First-principles data

tetragonal Ni₂O(PO₄) (space group I4₁/amd) by r2SCAN -> V/N 10.3 A^3/atom
Cu₂Cd₀.₇₅Co₀.₂₅SnS₄ (space group I4̄2m), configurationally random alloy by r2SCAN -> V/N 20.7 A^3/atom
TiₓTa₁₋ₓC (x = 0.233) (space group Fm3̄m), configurationally random alloy by r2SCAN -> V/N 10.9 A^3/atom
AlV2O4 (space group I41/amd) by r2SCAN -> V/N 10.0 A^3/atom [lab value: AlV2O4 (Fd-3m): volume 9.82 Å³/atom (diffraction)]
TlSe-type InGaTe₂ (space group I4/mcm) by r²SCAN+rVV10 -> V/N 29.8 A^3/atom
ZnSn0.625Ge0.375As2 (space group I-42d), random alloy by r²SCAN+rVV10 -> V/N 23.9 A^3/atom
rhombohedral BaCaRhGa (space group R3m) by r²SCAN+rVV10 -> V/N 32.0 A^3/atom
Gd0.25Bi0.75VO4 (space group I41/amd), random alloy by r2SCAN -> V/N 14.2 A^3/atom
rhombohedral LaCo (space group R3̄m) by r²SCAN+rVV10 -> V/N 25.2 A^3/atom
GdCu2 (space group Imma) by r2SCAN -> V/N 17.9 A^3/atom
orthorhombic AgAu₂GeS₄ (space group I222) by r²SCAN+rVV10 -> V/N 21.4 A^3/atom
(InₓSc₁₋ₓ)₂O₃ (x = 0.625) (space group Ia3̄), configurationally random alloy by r2SCAN -> V/N 12.7 A^3/atom
Ba4Ru3O10 (space group Cmce) by r2SCAN -> V/N 14.8 A^3/atom
FePt₁₋ₓPdₓ (x = 0.75) (space group P4/mmm), configurationally random alloy by r2SCAN -> V/N 13.8 A^3/atom
C5H7AgO2 (space group P21/c) by r²SCAN+rVV10 -> V/N 8.7 A^3/atom
trigonal Ca₂Ni₃CuSi₂ (space group P3m1) by r2SCAN -> V/N 17.0 A^3/atom
cubic Gd₃Al₅O₁₂ (space group Ia3̄d) by r2SCAN -> V/N 11.1 A^3/atom
W3O7(PO4) (space group P212121) by r²SCAN+U -> V/N 13.8 A^3/atom [lab value: volume 13.63 Å³/atom (diffraction)]
C8H7NdO9 (space group P-1) by r²SCAN+rVV10 -> V/N 9.5 A^3/atom
ZrGeSi (space group Cmcm), configurationally random alloy by r2SCAN -> V/N 17.5 A^3/atom
FeₓNi₁₋ₓSi (x = 0.25) (space group P2₁3), configurationally random alloy by r2SCAN -> V/N 10.9 A^3/atom
triclinic Li₈NbO₆ (space group P1̄) by r2SCAN -> V/N 8.6 A^3/atom
LuₓBi₁₋ₓVO₄ (x = 0.625) (space group I4₁/amd), configurationally random alloy by r2SCAN -> V/N 13.3 A^3/atom
orthorhombic LaTa₃O₉ (space group Pnma) by r2SCAN -> V/N 12.2 A^3/atom [lab value: volume 12.11 Å³/atom (diffraction)]